Computed values

1. Zr4CoAg (P4/mcc): EAM (force field) volume 19.9 Å³/atom
2. La3MnInS7 (P63): PBEsol (remark: not the ground state) volume 22.8 Å³/atom
3. orthorhombic BaYbLuNiO5 (Imm2, orthorhombic): MACE-MPA-0 (machine-learned potential) volume 13.3 Å³/atom
4. tetragonal WCo2Ni (I4/mmm, tetragonal): rev-vdW-DF2 volume 11.5 Å³/atom
5. orthorhombic ordered InP0.5Sb0.5 (Amm2, orthorhombic): PBEsol volume 24.5 Å³/atom
6. monoclinic Pt4BiSb3Se4 (Cm, monoclinic): PBEsol volume 22.4 Å³/atom
7. La2CdZnSb2O2 (P-4m2): PBEsol volume 21.5 Å³/atom
8. tetragonal LiZn3Sc8Ni4 (I4/mmm, tetragonal): GAM volume 18.1 Å³/atom
9. rhombohedral yttrium(III) selenide (R-3c, rhombohedral): PBEsol volume 28.0 Å³/atom
10. orthorhombic ordered Na0.5Li0.5PoSeS (F222, orthorhombic): PBEsol volume 24.1 Å³/atom
11. Ba6AlIn3O12 (Amm2): PBEsol volume 16.4 Å³/atom
12. monoclinic Ag2CdGeSeTe3 (Cm, monoclinic): SevenNet-0 (machine-learned potential) volume 31.7 Å³/atom
13. monoclinic NbMo3S4Se4 (Cm, monoclinic): rVV10 volume 20.2 Å³/atom
14. monoclinic FeCoPd4Ni5 (Cm, monoclinic): MACE-MPA-0 (machine-learned potential) volume 12.8 Å³/atom
15. cubic Rh4Ni3PtGe4 (P-43m, cubic): HSE06 volume 14.6 Å³/atom
16. orthorhombic zinc tellurite (Pnma, orthorhombic): N12 volume 11.9 Å³/atom; vs measured: ZnTeO3 (Pbca): volume = 14.46 Å³/atom (diffraction)